First-principles data

SnCd2Pb2Se5 (space group C2/m, No. 12) | GGA-PBEsol | average volume per atom: 25.5 Å³/atom
Ag2Nb (space group P6/mmm, No. 191) | MACE-MPA-0 (machine-learned potential) | isotropic shear modulus μ (Hill approximation): 36.69 GPa | Hill Young's modulus EH: 98.10 GPa | elastic tensor component C11: 160.6 GPa | elastic tensor component C12: 60.78 GPa | elastic tensor component C13: 59.39 GPa | elastic tensor component C33: 232.8 GPa
Mn2Sr3O5 (space group Immm, No. 71) | GGA-PBEsol | formation enthalpy: -2.35 eV/atom
Ga3Ni5 (space group Cmmm, No. 65) | PET-OMat-S (machine-learned potential) | formation enthalpy: -0.37 eV/atom
AlIn4N4Sb (space group R3m, No. 160), (0001) in-plane biaxial strain of +2% | r²SCAN | average volume per atom: 18.0 Å³/atom
Zn2PdAgTi8 (space group I4/mmm, No. 139), uniaxially strained by -1% along [001] | GGA-PBEsol | DOS within ~0.4 eV of EF: 0.755 states/eV per atom | strain energy: 0.303 meV per atom | uniaxial stress (+ tensile, − compressive): -0.473 GPa
GeH3Cl (space group Cmc2_1, No. 36), at p = 1 GPa | MGGAC (remark: doubtful) | orientationally averaged effective hole mass (harmonic average): 1.385 m_0
TaTiRh2 (space group P4/mmm) | PET-OMat-S (machine-learned potential) | formation enthalpy: -0.53 eV/atom
Mo2NbO6 (space group P4_2/mnm, No. 136), (100) biaxial strain, ε∥ = +3%, ε⊥ = 0 | r²SCAN | DOS within ~0.4 eV of EF: 0.345 states/eV per atom | strain energy: 31.53 meV per atom | mean in-plane stress (negative in compression): 14.24 GPa
InRu4Ti (space group F-43m, No. 216) | HSE (remark: without LO-TO splitting) | top zone-centre optical mode: 322 cm⁻¹
Tl2MnSiS4 (space group I-42m), on the lattice of Tl2MnSiSe4 | GGA-PBEsol | largest atomic spin magnetic moment: 4.221 Bohr magnetons
Ti2Al2O7 (space group C2/c, No. 15) | r²SCAN | formation enthalpy: -3.29 eV/atom
rhombohedral BiAlO3 (space group R3c), -0.5% biaxial strain in the (11-20) plane | DD-r2SCANH | calculated minimum vertical band gap: 4.756 eV
In2Cu5 (space group Cccm, No. 66) | GGA-PBEsol | K0: 122 GPa
delafossite CuScO2 (space group R-3m, No. 166), (0001) in-plane biaxial strain of +1.5% | r²SCAN (remark: doubtful) | orientationally averaged effective hole mass (harmonic average): 1.018 m_0
Mn2AlB2 MAB phase (space group Cmmm) | optPBE-vdW | DOS within ~0.2 eV of EF: 0.532 states/eV per atom | degree of spin polarisation around EF: 13.05 % | largest atomic spin magnetic moment: 0.312 Bohr magnetons [measured: ordered moment = 0.71 μB (for Mn, 1.6 K, neutron powder diffraction)]
CH8AsN3O4 (space group P2_1/c, No. 14), at p = 8 GPa | DSH | calculated E_gap: 7.77 eV
KTlO (space group C2/m) | DFT-LDA | me*: 0.38 m_0
LuNi3Si2 (space group P6/mmm), +1% biaxial strain in the (0001) plane | r²SCAN | average volume per atom: 13.5 Å³/atom
VNbCaO6 (space group P-1, No. 2), ordering with P-1 symmetry, 67% of pairs unlike | HSE | calculated E_gap: 4.18 eV
Cu2BiAlSe4 (space group I-42m) | N12 | orientationally averaged effective hole mass (harmonic average): 0.533 m_0
Ga3Al3As2Sb4 (space group P3m1), -1.6% biaxial strain in the (10-10) plane | r²SCAN | c-axis lattice parameter: 20.65 Å | mass density: 4.821 g cm⁻³ | avg. NN distance rNN: 2.544 Å | shortest center-to-vertex distance in the As coordination polyhedron: 2.442 Å | longest As–X distance (X = first-shell neighbor): 2.564 Å | strain along the (10-10) plane normal: 1.044 %
Ga4CdSb4S (space group R3m, No. 160) | MACE-MPA-0 (machine-learned potential) (remark: without LO-TO splitting) | top zone-centre optical mode: 288 cm⁻¹
HfYGe (space group I4/mmm, No. 139) | vdW-DF3-opt2 (remark: doubtful: it includes the strain energy of another functional's geometry) | formation enthalpy: -0.69 eV/atom